Computed values

formula & space group & functional & atomic volume [Å³/atom] & lab value \\
\hline
MgF$_{2}$ & P2/m & DFT (PBEsol) & 12.1 & MgF2 (P42/mnm): volume = 10.88 Å³/atom (diffraction) \\
Fe$_{4}$Ir$_{3}$Al & Immm & r2SCAN meta-GGA & 13.2 & - \\
Cs2Sn2W3O12 & P213 & r2SCAN meta-GGA & 20.3 & - \\
CaYAlO4 & Aem2 & r2SCAN meta-GGA & 11.2 & - \\